Computed values

Crystal, Symmetry, System, Theory, Remark, Result, measured
Al1 Ga3 In2 P6, Cm, -, PBEsol, -, theoretical density 4.139 g/cm³; average nearest-neighbor distance 2.380 angstrom; unit cell dimension a 13.10 angstrom; b-axis lattice constant 3.945 angstrom; unit cell dimension c 11.19 angstrom; conventional unit cell angle β 115.3 degrees, -
NiSi, Pmmn, -, PBE, -, average DOS within approximately ±0.2 eV of the Fermi level 0.273 states/eV per atom; avg. Fermi velocity v_F 5.838 10⁵ m/s, -
Ge1 Ru2 Si1(100), P21, 4.8 Å thick, PBE, -, average nearest-neighbor distance 2.435 angstrom; separation of the film's two opposite outermost atomic planes 3.378 angstrom; minimum nearest-neighbour distance 2.376 angstrom, -
NbP, I41md, "(110) surface, 4.7 Å film", r2SCAN, -, vacuum work function 4.62 eV, -
S3 Sn2 Te1, P3m1, "Sb_{Te} center, 1 out of 4", optB88-vdW, doubtful: it includes the strain energy of another functional's geometry, substitution energy E_sub 0.41 eV, -
Rh3 Si2(0001), P-3m1, 5.0 Å thick, WC, -, average DOS within approximately ±0.2 eV of the Fermi level 0.570 states/eV per atom, -
Ga1 P1(110), -, 5.8 Å thick, PBEsol, -, CBM depth below vacuum 5.09 eV, "electron affinity 3.74 eV ((110) face, photoemission ionisation energy less the band gap)"
Al5 Au4 Ga3, P-43m, "neutral v_{Al} center (site 2 of 3), 24-atom simulation cell", PBE, -, average outward displacement of the defect's nearest neighbors 0.054 angstrom; maximum host-atom displacement Δr_max 0.060 angstrom, -
CdTe, -, "(110) film, about 9 Å thick", PBEsol, -, ionization potential 5.33 eV, -
Ta2NbCN2, Amm2, "(010) surface, 9.2 Å film", PBE, -, average DOS within approximately ±0.2 eV of the Fermi level 0.492 states/eV per atom, -
Br1 Cl1 Cu1 Li1(11-20), P3m1, 7.8 Å thick, PBEsol, -, calculated band gap 2.39 eV, -
NiAs-type SnCu(10-10), -, 10.7 Å thick, r2SCAN, -, vacuum work function 4.48 eV, -
alpha-WB(110), -, 5.6 Å thick, r2SCAN, -, calculated band gap 0.00 eV, "bulk WB (I41/amd): band gap 0 eV (a metal, no gap)"
V1 W1(100), Cmmm, 7.7 Å thick, PBE, -, surface energy 3.43 J m-2, -
GeSi2, P3m1, "Bi substituting for Ge (site 1 of 4), 1 in 12", revTPSS, doubtful: it includes the strain energy of another functional's geometry, substitution energy E_sub 1.72 eV, -
WMoN2, Pmc21, -, r2SCAN, -, unit cell dimension a 2.854 angstrom; b-axis lattice constant 5.014 angstrom; unit cell dimension c 5.658 angstrom, -
Mg1 Zn1, -, "(100)-oriented slab, ~8 Å thick ({11-20} of the parent hexagonal lattice), outermost Mg replaced by Cd", AM05, -, calculated band gap 0.00 eV, -
Cu3Au-type Pt3Zn(111), -, 8.9 Å thick, optB88-vdW, doubtful: it includes the strain energy of another functional's geometry, surface energy 1.68 J m-2, -
MnP-type CoAs, -, "Sn_{As} center, 1 out of 16", PBE, "doubtful: the average over energy may be far from the value at the Fermi level itself, and can even change the other way", spin polarization near the Fermi level 7.88 %, -
Mo2 W3(110), I4/mmm, 8.9 Å thick, PBEsol, -, vacuum work function 4.84 eV, -
rhombohedral LaGaO3(11-20), -, 11.1 Å thick, PBEsol+D3, -, ionization potential 6.23 eV, -
B3 BeTe, -, -, PBE0@PBE, -, calculated band gap 3.23 eV, "band gap 2.8 eV (zinc blende, 300 K, indirect, optical reflection)"
O3 Pb1 Ti1, P-1, "Al_{Pb} center, 1 out of 8", PBE, -, substitution energy E_sub -1.68 eV, -
β-TaNO, P21/c, "C substituting for N, 1 in 8", PBEsol, "doubtful: the moment doesn't fit the electron count, so bands are partly filled on this k-mesh", net spin magnetisation per cell 0.894 μB; maximum site-projected spin moment 0.202 μB, -